Simulation summary

PBE0 run on M'-YTaO4 (space group P2/c) finished: PBE0 band gap = 6.48 eV [experiment: optical gap = 5.1 eV (at an unstated temperature, from absorption and luminescence, on a powder)]
PBE0 run on monoclinic YBi3O6 (space group P2/c) finished: PBE0 band gap = 2.81 eV
PBE0 run on triclinic Y5W4Mo2O26 (space group P-1) finished: PBE0 band gap = 2.87 eV